DFT results

compound	space group	system	functional	theoretical band gap [eV]	lab value
wurtzite GaP	-	-	HSE06@PBE	2.14	GaP (P63mc): band gap 2.19 eV (nanostructure, film, 10 K, photoluminescence excitation)
Zn2SO4	P2/c	-	HSE06@PBE	3.48	-
Ge₂Sc₂Te₅	No. 164	uniaxial [1-100] strain of +3%, laterally clamped	HSEsol	1.05	-
WHfO₅	No. 31	under uniaxial strain of -0.5% in the [100] direction	HSE06@PBE	2.48	-
Pb₂P₂S₇	No. 5	under uniaxial strain of -1% in the [001] direction	HSE06@PBE	2.40	-
Hf2SSe3	P3m1	-2% biaxial strain in the (0001) plane	DFT (LDA)	0.00	unstrained Hf2SSe3 (alloy, P-3m1): band gap 1.35 eV (300 K, optical absorption edge)
pyrochlore Cd₂Sb₂O₇	-	under uniaxial strain of +2% in the [001] direction	DFT-PBEsol	0.45	-
D0a Ni₃Nb	-	-0.75% (001) biaxial strain	DFT-PBE	0.00	-